First-principles data

beta-lithium gallate, (010) slab, thickness t = 9.6 Å by r2SCAN -> surface energy γ 1.48 J/m^2
ordered Ge$_{0.5}$Sn$_{0.5}$S$_{0.5}$Te$_{0.5}$ (Amm2, No. 38) by r2SCAN+rVV10 (remark: doubtful: so small a gap may close between the k-points) -> computed band-gap energy 0.09 eV
wolframite-type zinc tungstate, (001) slab, thickness t = 9.9 Å by HSE06@PBE -> computed minimum vertical band gap 4.956 eV
BeZnO2 (I-42d), Au substituting for Be, 1 in 8 by PBE -> length of lattice vector a 4.335 Å, c 8.379 Å, avg. dopant–NN distance (4 neighbors) 2.194 Å, relative change in volume per atom 6.123 %
wurtzite aluminum phosphide (P6$_{3}$mc, No. 186) by r2SCAN+rVV10 -> formation enthalpy -0.73 eV per atom [measured: AlP (F-43m): formation enthalpy -39.8 kcal/mol, or -0.863 eV/atom (298 K)]
β-gold monoselenide, Zn at the Au position (ZnAu) (4-fold site), 1 of 16 replaced by vdW-DF-C09 -> electronic density of states near the Fermi level (within about 0.4 eV) 0.232 states/eV per atom
ordered Cd$_{0.25}$Zn$_{0.75}$S$_{0.5}$Se$_{0.5}$ (P3m1, No. 156), neutral missing Zn atom (VZn) (next to 4 Se), pure-element reservoirs, 32-atom supercell by PBE+D3(BJ) (remark: doubtful: it includes the strain energy of another functional's geometry) -> formation enthalpy 3.37 eV
Sc2Ge2Te5 (P-3m1), Sb substituting for Te (next to 6 Ge), 1 in 20 by rev-vdW-DF2 -> length of lattice vector a 4.152 Å, c 17.08 Å, avg. dopant–NN distance (6 neighbors) 2.877 Å, relative change in volume per atom -0.746 %
ordered Zr$_{1.5}$Hf$_{0.5}$CrN$_{3}$ (P$\bar{6}$2m, No. 189) by MACE-MPA-0 (machine-learned potential) -> mean atomic volume 11.0 Å³ per atom
Si4C3Ge (P63mc), neutral Si vacancy (site 1 of 2), 32-atom cell by PBEsol (remark: doubtful: the moment doesn't fit the electron count, so bands are partly filled on this k-mesh) -> cell spin magnetic moment 0.811 μB, maximum local spin moment 0.195 μB
hexagonal yttria (P$\bar{3}$m1, No. 164), (0001) slab, thickness t = 11.6 Å by LDA -> VBM depth below vacuum 6.71 eV
ζ′-Ag$_{2}$Ga, (10$\bar{1}$0) slab, thickness t = 13.6 Å by MACE-MPA-0 (machine-learned potential) -> surface energy γ 0.75 J/m^2
Cu$_{3}$AsS$_{4}$ (Pmn2$_{1}$, No. 31), Pd at the Cu position (PdCu) (site 1 of 2), 1 of 12 replaced by PBE -> computed energy gap between occupied and unoccupied states 0.000 eV
ordered In$_{0.5}$Al$_{0.5}$N (P3m1, No. 156), neutral Cu interstitial (Cu$_{\mathrm{i}}$), pure-element reservoirs, 36-atom supercell by PBE -> formation enthalpy 3.84 eV
titanium, (10$\bar{1}$0)-oriented slab, ca. 14 Å thick, outermost titanium exchanged for niobium by LDA -> computed band-gap energy 0.00 eV
BaSrZr2O6 (I-42m) by PBE -> B$_{0}$ 143 GPa
ordered W$_{0.5}$Mo$_{0.5}$S$_{2}$, 2D form by optB88-vdW (remark: doubtful: it includes the strain energy of another functional's geometry) -> formation enthalpy -0.78 eV per atom
Ta$_{2}$BP (R$\bar{3}$m, No. 166), (11$\bar{2}$0) slab, thickness t = 6.7 Å by PBEsol -> computed band-gap energy 0.00 eV
Ta$_{6}$SnPb (Pm$\bar{3}$, No. 200), neutral antisite Ta on the Sn sublattice (TaSn), pure-element reservoirs, 32-atom supercell by LAK (remark: doubtful: it includes the strain energy of another functional's geometry) -> formation enthalpy -0.62 eV
fluorite-type platinum dialuminide (Fm$\bar{3}$m, No. 225), (110) slab, thickness t = 6.3 Å by PBEsol -> computed band-gap energy 0.00 eV [measured: bulk PtAl2 (Fm-3m): band gap 0 eV (a metal, no gap)]
Na3AgI4 (P-43m) by r2SCAN -> hole effective mass (harmonic mean over directions) 1.355 m0
MnP-type nickel monosilicide, (100) slab, thickness t = 5.2 Å by PET-OMat-S (machine-learned potential) -> surface energy γ 1.96 J/m^2
silicon-XII, (10$\bar{1}$1) slab, slab thickness 5.8 Å, H-passivated by PBEsol -> VBM depth below vacuum 4.69 eV
orthorhombic PtSi (Pnma), (010) surface, 7.2 Å film by PBE -> computed band-gap energy 0.00 eV [measured: bulk PtSi (B31, Pnma): band gap 0 eV (a metal, no gap)]
B$_{2}$NAs (Pm, No. 6) by LDA -> electronic density of states near the Fermi level (within about 0.4 eV) 0.122 states/eV per atom
lithium niobite (LiNbO$_{2}$), neutral antisite Li on the Nb sublattice (LiNb), pure-element reservoirs, 32-atom supercell by PBE (remark: doubtful: it includes the strain energy of another functional's geometry) -> formation enthalpy 1.80 eV
orthorhombic germanium selenide, 2D form, 1 ML by PBE0@PBE -> computed minimum vertical band gap 2.230 eV [measured: GeSe (Pnma): smallest direct gap 1.52 eV (nanostructure, 4 layers, diffuse reflectance)]
Sn$_{2}$ZnO$_{3}$ (C2/m, No. 12), (100) slab, thickness t = 4.4 Å by PBEsol -> surface energy γ 0.61 J/m^2
fluorite-type cobalt disilicide, (111) slab, thickness t = 6.1 Å by PBE (remark: doubtful: it includes the strain energy of another functional's geometry) -> surface energy γ 1.42 J/m^2
iron platinum, (110)-oriented slab, roughly 11 Å in thickness, corresponding to a {100} face of the cubic parent by PBEsol (remark: doubtful) -> spin polarization P close to the Fermi level -41.06 %
CoCuAl, (100) film, about 7 Å thick, with In for the outermost Al by vdW-DF -> electron work function 4.07 eV
RhCu$_{2}$Al$_{2}$ (R3m, No. 160), Si at the Al position (SiAl) (next to 6 Al, 3 Cu and 3 Rh), with 7.14% silicon by r2SCAN -> length of lattice vector a 2.753 Å, c 30.45 Å, avg. dopant–NN distance (12 neighbors) 2.633 Å, relative change in volume per atom -0.226 %